r2SCAN+rVV10 predicts that triclinic C9H3BCl4F2N2 (P-1, #2) has an average volume per atom of 13.3 Å³ per atom. When it is measured, the volume is 13.74 Å³/atom (90 K, diffraction). r2SCAN+rVV10 predicts that triclinic TaFrSiS5 (P-1, #2) has a ⟨V_Bader⟩(Fr) of 40.4 Å^3, a ⟨V_Bader⟩(Ta) of 12.1 Å^3, a ⟨V_Bader⟩(Si) of 5.6 Å^3 and a ⟨V_Bader⟩(S) of 30.1 Å^3. r2SCAN predicts that L12 triiron aluminide has an avg. Bader charge (Fe) of -0.46 e and an avg. Bader charge (Al) of 1.38 e. r2SCAN predicts that Ca2Ir2Ge (C2/c) has a ρλ along the worst axis of 154 ×10⁻¹⁶ Ω m².